DFT results

With PBE, we obtain for BaSrHf2O6 (P4/mmm) (ε = +2% along [010], all other strain components zero) a calculated minimum direct energy gap of 3.807 eV.
With PBE, we obtain for La2FeAlO6 (I4/m) (remark: doubtful: the run may have ended in a false, metastable or unconverged electronic or spin state) a cell length a of 5.430 Å, a lattice parameter c of 7.757 Å, a density ρ of 6.632 g/cm3, a mean nearest-neighbour distance of 2.038 Å, a shortest center-to-vertex distance in the Fe coordination polyhedron of 1.968 Å and a longest Fe–X distance (X = first-shell neighbor) of 1.979 Å.
Calculations on SiGe5N8 (Pm) ((001) in-plane biaxial strain of +1.5%) with LAK (remark: doubtful) yield a reciprocal of the direction-averaged inverse hole effective mass of 1.529 m_e.
With HSE06, we obtain for spinel Y2CdSe4 (Fd-3m) a calculated band-gap energy of 1.5 eV.
Experimentally, Cs2WCl6 (Fm-3m) has a volume of 29.87 Å³/atom (293 K, diffraction). With PBEsol, we obtain for vacancy-ordered double perovskite Cs2WCl6 (Fm-3m) (remark: doubtful) a cell volume per atom of 30 A^3/atom.
Calculations on InGa5Al2Te8 (P3m1) with PET-OMAD-S+D3(BJ) (machine-learned potential) (remark: without LO-TO splitting) yield a highest phonon wavenumber at q = 0 (without LO–TO splitting) of 388 1/cm.
Calculations on Pb4SSe2Te (Pm) with rev-vdW-DF2 (remark: doubtful: the gap is so narrow that the bands may be crossed or inverted) yield a calculated minimum direct energy gap of 0.143 eV.
With revPBE, we obtain for Pb2CGe (P-4m2) a formation energy of 1.0 eV per atom.
With Stillinger-Weber (force field), we obtain for ZnS (P3m1) ((0001) in-plane biaxial strain of -3%) a strain-induced change in total energy of 17.52 meV atom⁻¹ and a mean in-plane normal stress in the tension-positive convention of -5.848 GPa.
Measurements on SrBaTi2O6 (alloy, Pm-3m) find a smallest direct gap of 3.96 eV (film, optical transmittance). With AM05, we obtain for SrBaTi2O6 (P4/mmm) a calculated minimum direct energy gap of 1.852 eV.
With LDA, we obtain for SnSe2 (Fd-3m) a frequency of the lowest Γ-point optical mode (negative values denote imaginary frequencies) of 39.38 1/cm.
Calculations on NiAgCu4 (Pm) with PBEsol yield a formation energy of 0.1 eV per atom.
Calculations on BaZrNi10 (P6/mmm) with PBEsol yield a density of states within about 0.4 eV of the Fermi energy of 1.211 states/eV per atom, a spin polarisation in the vicinity of the Fermi level of -34.15 % and a maximum local spin moment of 0.365 Bohr magnetons.
Calculations on Cs2VPbI6 (Fm-3m) with revPBE yield a reciprocal of the direction-averaged inverse hole effective mass of 4.118 m_e and a maximum local spin moment of 2.990 Bohr magnetons.
Experiment gives MgGeO3 (C2/c) a volume of 10.88 Å³/atom (293 K, diffraction). Calculations on MgGeO3 (P4mm) with MACE-MPA-0+D3(BJ) (machine-learned potential) yield a cell volume per atom of 11 A^3/atom.
When BaZrO3 (Pm-3m) at ambient pressure is measured, the volume is 14.73 Å³/atom (diffraction). Calculations on cubic BaZrO3 (at a pressure of 3 GPa) with PET-OMat-S (machine-learned potential) yield a cell volume per atom of 15 A^3/atom.
In the lab, unstrained Ge2Sb2Te5 (alloy, P-3m1) shows an optical gap of 0.57 eV (optical measurement). With mBJ, we obtain for Ge2Sb2Te5 (Cm) (uniaxial strain ∥ [001]: -3%) a calculated band-gap energy of 0.0 eV.
Calculations on Pb3Zn2S3Se2 (Cm) with mBJ yield an average electron effective mass of 0.55 m_e.
Calculations on PbCdSeTe (R3m) ((10-10) in-plane biaxial strain of +1.2%) with mBJ yield a calculated band-gap energy of 0.6 eV.
Calculations on SnGeSe2 (R-3m) (+1% biaxial strain in the (0001) plane) with PBEsol yield a cell length a of 4.098 Å, a lattice parameter c of 19.79 Å, a density ρ of 6.045 g/cm3, a mean nearest-neighbour distance of 2.852 Å, a shortest center-to-vertex distance in the Sn coordination polyhedron of 2.954 Å and a longest Sn–X distance (X = first-shell neighbor) of 2.954 Å.
Calculations on NbTaAl4 (Imma) with MACE-MPA-0 (machine-learned potential) yield a formation energy of -0.3 eV per atom.
With PBE, we obtain for RhCo3 (Cmmm) ((010) in-plane biaxial strain of -0.8%) a longest Co–X distance (X = first-shell neighbor) of 2.565 Å and a (010) out-of-plane strain of 0.965 %.
Calculations on Pb2ZrTiO6 (R3m) with LDA (remark: doubtful: it includes the strain energy of another functional's geometry) yield a formation energy of -2.7 eV per atom.
In the lab, ZrN (Fm-3m) shows a shear modulus of 159 GPa (NaCl type), a Young's modulus of 510 GPa (fcc), a C11 of 471 GPa (295 K, neutron scattering) and a C12 of 88 GPa (295 K, neutron scattering). With SCAN, we obtain for rock-salt ZrN a density of states within about 0.2 eV of the Fermi energy of 0.322 states/eV per atom, a mean magnitude of the group velocity on the Fermi surface of 10.53 10⁵ m/s, a polycrystalline shear modulus in the Voigt-Reuss-Hill approximation of 155.7 GPa, a VRH-averaged elastic modulus E of 390.8 GPa, an elastic stiffness constant C11 of 561.0 GPa and an elastic stiffness constant C12 of 117.8 GPa.